At the LDA level, SnPbBiSbO$_{4}$Cl$_{2}$ (Cm) (2/2 SL) shows an average volume per atom of 17.8 A^3/atom.

According to r2SCAN, pyrite-type RuO$_{2}$ has an average volume per atom of 9.5 A^3/atom. Measurements on RuO2 (P42/mnm) find a volume of 10.45 Å³/atom (diffraction).